Calculated properties

[r²SCAN+D3(BJ)] V3ZrS8 in R-3m: magnetic moment per atom = 0.26 μ_B/atom
[MN12-SX] C2 Cr1 Fe1 Na6 O14 Si2 in No. 6, +1.5% [010]/[100] shear strain (remark: not the ground state): magnetic moment per atom = 0.31 μ_B/atom
[r²SCAN] Co1 Fe3 Mn1 Pt1 in No. 25, using the MnFe3PtPd cell parameters: magnetic moment per atom = 2.47 μ_B/atom
[optB86b-vdW] Fe1 Ir4 La2 Pb3 in No. 115: magnetic moment per atom = 0.29 μ_B/atom
[DSH] Cr1 Na1 Se2 in No. 164: magnetic moment per atom = 0.75 μ_B/atom; vs lab value: Cr1 Na1 Se2 (R-3m): saturation moment per atom 0.75 μB (single crystal, in a saturating field, 2 K, SQUID magnetometry)
[r²SCAN] Al2 Co3 Ga1 In1 in No. 12: magnetic moment per atom = 0.17 μ_B/atom
[HSE06] Co2 Hf2 Pt1 in No. 127: magnetic moment per atom = 0.35 μ_B/atom
[PBEsol] Ag1 Ni1 Pt4 in No. 123, moments aligned ferromagnetically: magnetic moment per atom = 0.23 μ_B/atom
[BEEF-vdW] FePd2PtNi4 in Pmmm: magnetic moment per atom = 0.80 μ_B/atom
[HSE06] Co1 Fe6 in No. 166, under 4.5 GPa: magnetic moment per atom = 2.60 μ_B/atom
[HSE12s] Mn1 P1 Ru1 in No. 189 (remark: not the ground state): magnetic moment per atom = 1.42 μ_B/atom
[HSE06] I1 La1 Ni1 O6 in No. 149: magnetic moment per atom = 0.22 μ_B/atom